Yb2Si2O7 (C2/m): theory against experiment

Lattice thermal conductivity at 300 K: calculated: r2SCAN meta-GGA 7.8 W/(m K) | experiment: 4.45 W/(m K) (thermal conductivity, 295 K); 5.5 W/(m K) (thermal conductivity, polycrystal, 295 K, steady-state thermoreflectance)
Bulk modulus: calculated: r2SCAN meta-GGA 156 GPa | experiment: 141 GPa
Volume: calculated: r2SCAN meta-GGA 12.65 Å³/atom | experiment: 12.62 Å³/atom (diffraction)